{"formula": "tetragonal Ba₂H₂Te", "sg": "I4/mmm, #139", "xc": "r2SCAN", "formation enthalpy [eV atom⁻¹]": -1.2}
{"formula": "100-nm-thick germanium with 8×10¹⁹ arsenic atoms/cm³ on a wafer with 1×10¹⁷ gallium atoms/cm³ following an anneal of 0.028 s at 800 °C", "xc": "r²SCAN solubilities by mass action, with pair-diffusion equations", "surface concentration of electrically active dopant [10¹⁹ cm⁻³]": 3.18}
{"formula": "monoclinic potassium zinc beryllium oxide K₂Zn₂BeO₄", "sg": "Cc, #9", "xc": "r2SCAN", "ρ [g/cm3]": 4.04, "signed distance to the hull of all other phases (positive above) [meV per atom]": 33, "crystal binding energy relative to isolated atoms [eV atom⁻¹]": 4.05}
{"formula": "trigonal nickel aluminum silicide Ni₂Al₂Si", "sg": "P3̄m1, #164", "xc": "r2SCAN", "atomic volume [Å3/atom]": 13}
{"formula": "orthorhombic dysprosium silver germanide Dy₃Ag₄Ge₄", "sg": "Immm, #71", "xc": "r2SCAN", "remark": "4f levels left out", "calculated band gap Eg [eV]": 0.0}
{"formula": "orthorhombic barium gold silicide BaAuSi", "sg": "Immm, #71", "xc": "r2SCAN", "ρ [g/cm3]": 7.27, "crystal binding energy relative to isolated atoms [eV atom⁻¹]": 4.05, "density of states at the Fermi level [per eV per atom]": 0.508}
{"formula": "MgAl2S4", "sg": "R-3m", "xc": "a hybrid's calculation of manganese's light (HSE06 ΔSCF on r²SCAN+U's structure, scaled to measurement)", "photon energy of Mn(II) emission [eV]": 1.54}
{"formula": "orthorhombic Sr₂Pt₂Cd intermetallic", "sg": "Immm, #71", "xc": "r2SCAN", "calculated band gap Eg [eV]": 0.0}
{"formula": "Be-doped (10^17.5 cm⁻³) GaP alloyed with 33% GaAs and grown at 1000 °C with an anion share of 0.5", "xc": "r²SCAN", "log10 p (cm^-3)": 17.45, "log10 of the compensating charge density in e/cm³": 12.37, "log10 of the solid solubility limit in atoms/cm³": 20.49, "supersaturation (μ − μ_sat) [eV]": -1.33}
{"formula": "tetragonal cesium gold germanide CsAu₂Ge₂", "sg": "I4/mmm, #139", "xc": "PBE", "ρ [g/cm3]": 7.56, "signed distance to the hull of all other phases (positive above) [meV per atom]": 71, "crystal binding energy relative to isolated atoms [eV atom⁻¹]": 3.01, "density of states at the Fermi level [per eV per atom]": 0.40}
{"formula": "rhombohedral La₂GeI₂", "sg": "R3̄m, #166", "xc": "HSE06", "calculated band gap Eg [eV]": 0.7}
{"formula": "geikielite (MgTiO3)", "sg": "R-3", "case": "(20-25) surface", "xc": "r2SCAN", "surface energy γ [J/m2]": 1.3}